compound  space group  case  experimental value  method  theoretical direct band gap [eV]
ordered Cs0.5Rb0.5I4  Pc  +2% (001) biaxial strain  -  HSE06@PBE  2.656
LuAlN2  I41/amd  -  -  GGA-PBEsol  0.978
Ge2SiN4  Cc  -  -  PBE+D3(BJ)  2.709
W2Mo2Se7Te  P3m1  -4.5% (0001) biaxial strain  -  HSE06@PBE  1.393
BaTiO3  Amm2  +1% biaxial strain in the (001) plane  unstrained BaTiO3 (tetragonal, P4mm): smallest direct gap 3.13 eV (single crystal, 298 K, from k^2 extrapolation, optical absorption edge)  GW (G0W0 from PBE)  4.492
Li5PS4Cl2  Amm2  +1.5% uniaxial strain along [010]  -  HSE06 hybrid DFT  4.098
Al2GeSiO7  Cm  +0.5% biaxial strain in the (001) plane  -  HSE06@PBE  5.310
sillimanite (Al2SiO5)  Pnma  +1.6% biaxial strain in the (100) plane  unstrained Al2SiO5 (Pnma): band gap 9.1 eV (single crystal, XPS valence edge plus core-level electron energy loss onset)  GGA-PBEsol  4.969